Task: estimate the DFT-PBEsol result for CrWN2 in Imm2.
Answer: magnetic moment 0.33 μ_B/atom

Q: What does GW (G0W0@LDA) give for PbSnO3 in P4mm?
A: The calculated band gap E_g is 2.78 eV.
In the lab, PbSnO3 (Fd-3m) shows a band gap of 2.8 eV (powder, UV-vis diffuse reflectance).